- rhombohedral GeSi₁₁C₂ in R3m, C-site N (site 1 of 2), 1 out of 6: r2SCAN meta-GGA cell length a 3.725 Å, c 62.96 Å, mean shortest interatomic distance from the doping site 1.772 Å, ΔV_atom/V_atom 2.768 %
- monoclinic Ir₂Ni₈Zn in C2/m, Ir-site Pt, 1 out of 6: r2SCAN meta-GGA cell length a 12.76 Å, b 3.602 Å, c 5.686 Å, average distance from the dopant site to its 12 nearest neighbors 2.564 Å, ΔV_atom/V_atom 0.280 %
- MnCo2Sn in Fm-3m, Li substituting for Co, 25% Li: DFT (PBEsol) cell length a 5.932 Å, average distance from the dopant site to its 8 nearest neighbors 2.578 Å, ΔV_atom/V_atom 1.602 %
- cubic triiron aluminide (Fe₃Al) in Fm3̄m: DFT (PBEsol) cell length a 5.660 Å; vs measured: a = 5.78 Å (face-centred cubic)
- tetragonal LaTiPO in P4/nmm, La-site Y, 1 out of 8: r2SCAN meta-GGA cell length a 4.086 Å, c 8.929 Å, average distance from the dopant site to its 4 nearest neighbors 2.242 Å, ΔV_atom/V_atom -1.280 %
- BeZn2STe2 in P63mc, Se substituting for S, 1 in 8: r2SCAN meta-GGA cell length a 4.053 Å, c 19.97 Å, mean shortest interatomic distance from the doping site 2.221 Å, ΔV_atom/V_atom 0.574 %
- orthorhombic AgCu₇ in Fmmm: r2SCAN meta-GGA cell length a 5.193 Å, b 7.226 Å, c 10.41 Å
- Fe5Sn7 in I4mm, In substituting for Sn (site 1 of 3), 1 in 21: r2SCAN meta-GGA cell length a 8.487 Å, c 6.573 Å, average distance from the dopant site to its 5 nearest neighbors 2.798 Å, ΔV_atom/V_atom 0.116 %
- tetragonal MgBeSi₂As₄ in I4̄, Si-site Ga (site 2 of 2), 1 out of 10: r2SCAN meta-GGA cell length a 5.588 Å, c 10.88 Å, average distance from the dopant site to its 4 nearest neighbors 2.464 Å, ΔV_atom/V_atom 0.421 %
- monoclinic BaPdAsO₅ in C2/c, As-site Te, 1 out of 4: r2SCAN meta-GGA cell length a 7.672 Å, b 9.714 Å, c 7.011 Å, average distance from the dopant site to its 4 nearest neighbors 1.828 Å, ΔV_atom/V_atom 2.551 %
- tetragonal MnFe₂Al in I4/mmm, Fe-site Ir, 1 out of 16: DFT (PBEsol) cell length a 3.974 Å, c 5.637 Å, average distance from the dopant site to its 8 nearest neighbors 2.496 Å, ΔV_atom/V_atom 1.621 %
- BaCrS3 in P63/mmc, Yb substituting for Ba, 25% Yb: DFT (PBEsol) (remark: doubtful) cell length a 6.493 Å, c 5.448 Å, average distance from the dopant site to its 12 nearest neighbors 3.255 Å, ΔV_atom/V_atom -3.264 %
- tetragonal calcium titanate: HSE06 hybrid DFT cell length a 5.357 Å, c 7.747 Å, mass per unit volume 4.062 g/cm^3, mean nearest-neighbour distance 2.037 Å, average distance between O and its 2 nearest neighbours 1.940 Å; vs measured: a = 5.498, c = 7.783 Å (tetragonal, high-temperature phase, between 1498 and 1634 K); CaTiO3 (Pnma): density = 4.1 g/cm³ (293 K)
- VCl3 in C2/m: rVV10 cell length a 6.046 Å, b 10.30 Å, c 6.120 Å, mass per unit volume 2.909 g/cm^3, mean nearest-neighbour distance 2.388 Å, β (conventional cell) 109.5 degrees; vs measured: VCl3 (R-3): density = 2.82 g/cm³ (293 K, pyknometry)
- rhombohedral SrBiFeTiO₆ in R3: r2SCAN meta-GGA (remark: not the ground state) cell length a 5.585 Å, c 13.74 Å
- tetragonal AgCu in P4mm, Ag-site Au (site 2 of 5), 1 out of 20: r2SCAN meta-GGA cell length a 2.867 Å, c 17.51 Å, average distance from the dopant site to its 13 nearest neighbors 2.846 Å, ΔV_atom/V_atom 0.067 %
- bridgmanite (MgSiO3) in Pnma: HSE06 hybrid DFT cell length a 4.923 Å, b 6.888 Å, c 4.768 Å; vs measured: a = 4.929, b = 6.9, c = 4.779 Å (diffraction, on the paper's own axes)
- orthorhombic Cu₃ZnAl₂ in Imma: r2SCAN meta-GGA cell length a 4.164 Å, b 5.841 Å, c 12.53 Å, mass per unit volume 6.757 g/cm^3, mean nearest-neighbour distance 2.539 Å, minimum interatomic distance 2.534 Å
- spinel MgV₂O₄, vanadium-site Ca, 25% Ca doping: r2SCAN meta-GGA (remark: not the ground state) cell length a 8.572 Å, average distance from the dopant site to its 6 nearest neighbors 2.223 Å, ΔV_atom/V_atom 6.344 %
- monoclinic ScSeS in C2/m: r2SCAN meta-GGA cell length a 13.98 Å, b 3.818 Å, c 5.153 Å
- monoclinic Cu₂Al₂SSe₃ in C2, Se-site Sb (site 2 of 2), 1 out of 18: r2SCAN meta-GGA cell length a 12.23 Å, b 5.538 Å, c 5.542 Å, average distance from the dopant site to its 4 nearest neighbors 2.555 Å, ΔV_atom/V_atom 1.188 %
- trigonal Ga₈Se₅S₃ in P3m1: r2SCAN+D3(BJ) cell length a 3.688 Å, c 31.71 Å
- tetragonal Hg₂SSe in I4̄2d, Se-site As, 1 out of 10: r2SCAN meta-GGA cell length a 6.050 Å, c 12.09 Å, average distance from the dopant site to its 4 nearest neighbors 2.549 Å, ΔV_atom/V_atom -0.300 %
- cubic Pb₂TiNbO₆ in Fm3̄m, Pb-site Al, 1 out of 8: r2SCAN meta-GGA cell length a 7.985 Å, average distance from the dopant site to its 12 nearest neighbors 2.864 Å, ΔV_atom/V_atom -0.447 %
- Hf2Mo3Cr in R-3m, Fe substituting for Cr, 1 in 4: r2SCAN meta-GGA (remark: doubtful) cell length a 5.274 Å, c 12.81 Å, average distance from the dopant site to its 6 nearest neighbors 2.625 Å, ΔV_atom/V_atom 0.344 %
- tetragonal iron(III) fluoride (FeF₃) in I4₁/amd, Fe-site Co, 1 out of 8: r2SCAN meta-GGA cell length a 7.303 Å, c 10.29 Å, average distance from the dopant site to its 6 nearest neighbors 1.914 Å, ΔV_atom/V_atom -0.754 %
- tetragonal Ti₃TaRu₂ in P4/mmm: r2SCAN meta-GGA cell length a 3.070 Å, c 9.804 Å
- cubic palladium diselenide (PdSe₂) in Pa3̄, Pd-site Ta, 1 out of 8: r2SCAN meta-GGA cell length a 6.236 Å, average distance from the dopant site to its 6 nearest neighbors 2.558 Å, ΔV_atom/V_atom -0.035 %
- rhombohedral Ba₈RhPt₃ in R3̄m: r2SCAN meta-GGA cell length a 9.160 Å, c 22.35 Å
- TaN in P-62m, Cr substituting for Ta (6-fold site), 5.56% Cr: r2SCAN meta-GGA cell length a 5.194 Å, c 2.905 Å, ΔV_atom/V_atom -0.406 %
- IrCoGe4 in P4/mmm, In substituting for Ir, 1 in 4: r2SCAN meta-GGA cell length a 4.077 Å, c 5.993 Å, average distance from the dopant site to its 8 nearest neighbors 2.760 Å, ΔV_atom/V_atom 4.183 %
- orthorhombic Ba₃Ag₈ in Immm, Ag-site Li (site 1 of 4), 1 out of 24: r2SCAN meta-GGA cell length a 4.503 Å, b 4.759 Å, c 28.43 Å, average distance from the dopant site to its 4 nearest neighbors 2.736 Å, ΔV_atom/V_atom -0.209 %